[MACE-MPA-0+D3(BJ) (machine-learned potential)] ordered BaZr0.5Ti0.5O3 in P4/mmm, #123: ΔEf = -3.38 eV atom⁻¹
[SCAN] D0a Ni3Nb (remark: doubtful: it includes the strain energy of another functional's geometry): ΔEf = -0.29 eV atom⁻¹; vs experiment: formation enthalpy -127.2 kJ/mol, or -0.3296 eV/atom (powder, calorimetry)
[PET-MAD-S 1.6 (machine-learned potential)] Pb5C4Ge in R3m, #160: ΔEf = 1.26 eV atom⁻¹
[PET-OMAD-S (machine-learned potential)] KBC7 in Amm2, #38: ΔEf = -0.10 eV atom⁻¹